Compound, Symmetry, Case, Functional, Remark, Result, measured
PtVGeSi, Pm, +3% biaxial strain in the (001) plane, GGA-PBEsol, -, distance from platinum to the furthest atom in its first coordination sphere 3.358 Å; ε_⊥ (normal to the (001) plane) -2.823 %, -
RbCuNiF6, C2/c, -, r²SCAN, -, highest spin magnetic moment among all atomic sites 1.750 μB, -
orthorhombic La2NiO4, Fmmm, -, GGA-PBE, -, a-axis length 5.498 Å; lattice constant b 5.501 Å; c-axis length 12.55 Å; D_calc 7.010 g cm⁻³; average nearest-neighbor distance ⟨d_NN⟩ 2.138 Å, "density 7.02 g/cm³ (powder, 298 K, from literature cell parameters, X-ray density)"
rhombohedral MoSe6Ta3, R3, -, GGA-PBE, doubtful: it includes the strain energy of another functional's geometry, ΔE_f -0.42 eV atom⁻¹, -
zinc blende cadmium(II) telluride, F-43m, +2.4% uniaxial strain along [001], AM05, -, calculated E_g^dir 0.629 eV, "unstrained CdTe (sphalerite, F-43m): band gap 1.5 eV (at Γ)"
orthorhombic CdMgS4Zn2, Amm2, -, r²SCAN, -, ΔE_f -1.09 eV atom⁻¹, -
SeTeW, -, freestanding sheet, GGA-PBEsol, without LO-TO splitting, top zone-centre optical mode 280 cm^-1, -
HfN, Fm-3m, on the lattice of InN, SCAN, -, calculated electronic band gap 0.00 eV, "unstrained HfN (Fm-3m): band gap 0 eV (a metal, no gap)"
tetragonal IrMn, P4/mmm, -3% uniaxial strain along [110], LDA, -, atomic volume 12.1 Å^3/atom, unstrained IrMn (P4/mmm): volume 13.53 Å³/atom (diffraction)
trigonal Al6As2P3Sb, P3m1, -, rSCAN, -, hole effective mass (harmonic mean over directions) 0.293 m_e, -
tetragonal barium titanium oxide, P4mm, -1.2% biaxial strain in the (001) plane, GGA-PBE, -, a-axis length 3.948 Å; c-axis length 4.336 Å; D_calc 5.728 g cm⁻³; average nearest-neighbor distance ⟨d_NN⟩ 2.080 Å; shortest bond length from O to its first coordination sphere 1.807 Å; distance from oxygen to the furthest atom in its first coordination sphere 1.989 Å, "unstrained BaTiO3 (P4mm): density 6.017 g/cm³ (theoretical (fully dense) density); unstrained BaTiO3 (tetragonal perovskite (E2_1), P4mm): a = 4, c = 4.03 Å"
hexagonal scandium(III) nitride, P6_3/mmc, -1.5% biaxial strain in the (0001) plane, PBE0, -, calculated electronic band gap 2.10 eV, unstrained ScN (Fm-3m): band gap 0.9 eV